Simulation summary

gallium(III) nitride (space group P6₃/mmc, hexagonal) by GW (G0W0@PBE) -> calculated smallest direct gap 2.825 eV [experimental value: GaN (wurtzite, P63mc): band gap = 3.4 eV (optical)]
GaAl2N3 (space group P3m1) by DFT (PBE) -> calculated smallest direct gap 2.781 eV [experimental value: GaAl2N3 (alloy, P63mc): band gap = 4.87 eV (film, optical transmittance and reflectance)]